Computed values

GGA-PBEsol predicts that Hg₂S in Pn3̄m has an average volume per atom of 35.2 Å³/atom. GGA-PBEsol predicts that chalcopyrite Ga₀.₅Al₀.₅N has a K_0 of 195 GPa. MACE-MPA-0 (machine-learned potential) predicts that TiRhCoAl in P4mm has an average volume per atom of 13.4 Å³/atom. Measurements on MgSe (zinc blende, F-43m) at ambient pressure find a band gap of 4.05 eV (300 K). HSE predicts that rock-salt MgSe in Fm3̄m (under 4.5 GPa pressure) has a theoretical lowest direct bandgap of 4.089 eV. PBEsol on HSE06 bands+SOC gives ScYGaN₃ in P3m1 a 300 K electron mobility averaged over x, y and z of 303.4 cm²/(V s), an ab-plane electron mobility μ_e at T = 300 K of 302.8 cm²/(V s), an electron mobility μ_e in the c direction at 300 K of 304.8 cm²/(V s), a directionally averaged hole mobility at 300 K of 148.7 cm²/(V s), a hole mobility perpendicular to the c axis at 300 K of 64.62 cm²/(V s) and a μ_h along c at 300 K of 316.9 cm²/(V s). Experimentally, unstrained Re (P63/mmc) has a band gap of 0 eV (a metal, no gap). vdW-DF-C09 predicts that hexagonal close-packed Re (under biaxial strain of +1.5% in the (101̄0) plane) has a theoretical bandgap of 0.00 eV. Experimentally, Si (Fd-3m) has a volume of 20.02 Å³/atom (298 K, diffraction). SCC-DFTB (tight binding) gives Si an average volume per atom of 20.3 Å³/atom. GGA-PBEsol gives alpha-CsHF2 in I4/mcm a theoretical lowest direct bandgap of 6.585 eV. optB86b-vdW predicts that tetragonal BaNi₂As₂ in I4/mmm has an average volume per atom of 19.8 Å³/atom. In the lab, MgB2 (P6/mmm) shows a formation enthalpy of -51.5 kJ/mol (calorimetry). SevenNet-0 (machine-learned potential) predicts that AlB2-type MgB2 in P6/mmm has an enthalpy of formation of -0.15 eV per atom. PET-OMAD-S (machine-learned potential) predicts that rock-salt LaP has a VRH Poisson's ratio of 0.366, a longitudinal wave velocity of the polycrystalline aggregate of 4.153 km s⁻¹, a transverse elastic wave velocity in the polycrystal of 1.907 km s⁻¹ and an elastic Debye temperature θ_D of 213.4 K. GGA-PBE predicts that β1-Cu₃Al (+2.4% biaxial strain in (001), no Poisson relaxation) has an average DOS within approximately ±0.2 eV of the Fermi level of 0.271 states/eV per atom and a ⟨v_F⟩ of 11.79 10⁵ m/s.